* trigonal MoRhCo₂ in P3m1, no. 156: r2SCAN meta-GGA volume 13.0 Å³/atom
* Sc3PdAl3Si2 in P-62m: DFT (PBEsol) volume 16.8 Å³/atom
* orthorhombic Ga₂AlAs₂Sb in Imm2, no. 44: SevenNet-0+D3(BJ) (machine-learned potential) volume 24.7 Å³/atom
* monoclinic Zr₂HfTaC₂N₂ in C2/m, no. 12: DFT (PBEsol) volume 11.7 Å³/atom
* rhombohedral SrIrNiZn in R3m, no. 160: r2SCAN meta-GGA volume 20.2 Å³/atom
* tetragonal VPd₅Au₂ in I4/mmm, no. 139: PET-OMat-S (machine-learned potential) volume 15.6 Å³/atom
* HfTiIrAl8 in I4/mmm: HSE06 hybrid DFT volume 16.4 Å³/atom
* triclinic FeN₄ in P1̄, no. 2: MACE-MPA-0 (machine-learned potential) volume 7.3 Å³/atom
* Tm in Fm-3m: DFT (PBEsol) volume 31.5 Å³/atom [experimental value: Tm (P63/mmc): volume = 30.27 Å³/atom (diffraction)]
* triclinic W₄Mo₄CoNi in P1, no. 1: DFT (PBEsol) volume 14.7 Å³/atom
* monoclinic SnPtSe₄ in C2/m, no. 12: r2SCAN+rVV10 volume 24.3 Å³/atom
* orthorhombic Cs₂MgSi in Cmcm, no. 63: PBEsol+D3 volume 39.3 Å³/atom
* orthorhombic CrZn₃Ir₅ in Imm2, no. 44: SevenNet-0 (machine-learned potential) volume 14.0 Å³/atom
* monoclinic Ti₂V₄MoWSi₄ in Cm, no. 8: PET-OMAD-S (machine-learned potential) volume 13.7 Å³/atom
* monoclinic PdTa₂S₄Se₂ in C2/m, no. 12: r2SCAN+D3(BJ) volume 20.2 Å³/atom
* tetragonal RhPd₂Cu₅ in I4/mmm, no. 139: PET-MAD-S 1.6 (machine-learned potential) volume 12.7 Å³/atom